Within GGA-PBE, CsTl4I5 (R-3m) is found to have a formation energy per atom of -0.8 eV/atom.
LaZnTl (P63mc) was studied in GGA-PBE, where its mean atomic volume equals 27 Å³ per atom.
Within r2SCAN+rVV10, Bi2HfO4Se (P4/mmm) is found to have a formation energy per atom of -2.1 eV/atom.
Within a Pourbaix diagram (r2SCAN+U, with tabulated energies of ions and oxides), Cd2Mn3O8 (C2/m) (pH: 14, window: potential) is found to have a largest thermodynamic driving force for aqueous decomposition at pH 14 over the 0.6 to 1.5 V potential window of 0.08 eV/atom, a maximum percentage of non-O, non-H atoms lost to dissolution or gas evolution at pH 14 from 0.6 to 1.5 V of 100 %, a V(O-containing solid products)/V(parent) at maximum ΔG_pbx over 0.6 to 1.5 V, pH 14 of 0.0, a lowest potential of thermodynamic stability in a pH 14 aqueous electrolyte of 0.82 V and an upper edge of the electrochemical stability window in pH 14 aqueous electrolyte of 1.39 V.
Within r2SCAN meta-GGA, antiperovskite Fe3NiN is found to have a magnetization M of 1.8 Bohr magnetons per atom. Measurements on Fe3NiN (Pm-3m) find a saturation moment per atom of 1.44 μB.
KH2AsO4 (Fdd2) was studied in r2SCAN+rVV10, where its crystal density equals 2.95 g cm⁻³, its energy relative to competing phases equals -27 meV atom⁻¹ and its cohesive energy equals 4.01 eV/atom. Experimentally, KH2AsO4 (I-42d) has a density of 2.867 g/cm³ (single crystal, 293 K).
IrSbTe (P213) (no spin) was studied in GGA-PBE, where its crystal density equals 10.76 g cm⁻³ and its cohesive energy equals 4.54 eV/atom. When IrSbTe (pyrite type, P213) is measured, the density is 11.2 g/cm³ (298 K, ordered, X-ray density).
Within HSE06 hybrid DFT, hexagonal HgO (P3121) is found to have a calculated minimum vertical gap between the valence and conduction bands of 2.61 eV.
SmAsTe (Pnma) was studied in r2SCAN meta-GGA, where its formation energy per atom equals -1.4 eV/atom.
Li3Y2P3 (R-3m) was studied in r2SCAN+rVV10, where its crystal density equals 3.43 g cm⁻³, its energy relative to competing phases equals 2 meV atom⁻¹ and its cohesive energy equals 4.37 eV/atom.
TiOF (P21/c) was studied in r2SCAN+U, where its maximum atomic magnetic moment μ_max equals 0.70 μB, its spontaneous magnetization equals 0.00 T and its ferromagnetic stabilization energy relative to the lowest competing magnetic order equals -10 meV per magnetic atom.
Within r2SCAN meta-GGA, TlFeO2 (P1) is found to have a crystal density of 7.01 g cm⁻³ and a cohesive energy of 4.38 eV/atom.
KBaBi (F-43m) was studied in r2SCAN+rVV10, where its magnetization M equals 0.0 Bohr magnetons per atom.
Within r2SCAN+rVV10, NaBiS2 (C2/c) is found to have a mean atomic volume of 23 Å³ per atom.
Within HSE06 hybrid DFT, 1T-LiTiSe2 (P-3m1) is found to have a calculated minimum vertical gap between the valence and conduction bands of 1.60 eV.
La6UO12 (R-3) was studied in r2SCAN meta-GGA, where its mean atomic volume equals 17 Å³ per atom. Measurements on it find a volume of 16.62 Å³/atom (diffraction).
Sb2(NH3)NH2Cl11 (P1) was studied in r2SCAN+D3, where its mean atomic volume equals 21 Å³ per atom.
ZnMn2Te4 (I-4) was studied in r2SCAN meta-GGA, where its maximum atomic magnetic moment μ_max equals 4.14 μB, its spontaneous magnetization equals 0.43 T, its abs((N_↑ − N_↓)/(N_↑ + N_↓)) at EF equals 100 % and its ferromagnetic stabilization energy relative to the lowest competing magnetic order equals 96 meV per magnetic atom.
Au2O(PO4) (P-1) was studied in HSE06 hybrid DFT, where its calculated minimum vertical gap between the valence and conduction bands equals 2.74 eV.
Within r2SCAN meta-GGA, B2 CoGa (spin-unpolarized) is found to have a formation energy per atom of -0.2 eV/atom. Experimentally, CoGa (B2, Pm-3m) has a formation enthalpy of -71 kJ/mol, or -0.37 eV/atom.
Within GGA-PBE, LiB6C (Amm2) is found to have a formation energy per atom of -0.2 eV/atom.
NaFeNbO4 (Cm) was studied in r2SCAN+U, where its formation energy per atom equals -2.3 eV/atom.
TlAlI4 (I-42m) was studied in GGA-PBE, where its formation energy per atom equals -0.7 eV/atom.
Within r2SCAN+rVV10, AuMo2S4Br (Pmm2) is found to have a shear modulus μ of 21 GPa and a Young's modulus E of 54 GPa.
As2PoTe2 (P21/c) was studied in r2SCAN+rVV10, where its crystal density equals 6.50 g cm⁻³, its energy relative to competing phases equals 45 meV atom⁻¹ and its cohesive energy equals 2.68 eV/atom.
Within G0W0 with the Bethe-Salpeter equation (from r2SCAN), Cs2NaInCl6 (Fm-3m) is found to have a calculated optical energy gap from BSE on top of G0W0 of 5.09 eV, an energy of the lowest-lying direct excitonic state at the G₀W₀+BSE level of 5.09 eV and a calculated exciton binding energy included in the optical gap of 1.08 eV. Experimentally, Cs2NaInCl6 (Fm-3m) has an optical gap of 4.9 eV (powder, UV-vis absorption).
Within HSE06 hybrid DFT, CaAl2S4 (I-4) is found to have a calculated minimum vertical gap between the valence and conduction bands of 5.13 eV, a crystal density of 2.24 g cm⁻³ and an energy relative to competing phases of 47 meV atom⁻¹. Experimentally, CaAl2S4 (Fddd) has a band gap of 4.83 eV (single crystal, 13 K, optical absorption).
Os2WTe3 (P4/mmm) was studied in r2SCAN meta-GGA, where its formation energy per atom equals 1.5 eV/atom.
Within GGA-PBE, colquiriite-type LiSrGaF6 (P-31c) is found to have a magnetization M of 0.0 Bohr magnetons per atom.
PbHfO3 (R3c) (compare: mixture) was studied in PBEsol against the same mixture, where its energy above the competing phase assemblage at the GGA-PBEsol level equals 13 meV atom⁻¹.
NaSr4O4F (I4/m) was studied in HSEsol, where its calculated minimum vertical gap between the valence and conduction bands equals 5.04 eV and its crystal density equals 4.68 g cm⁻³.
YFe2S2 (P-3m1) was studied in r2SCAN meta-GGA (remark: the magnetic order is undecided), where its magnetization M equals 0.0 Bohr magnetons per atom.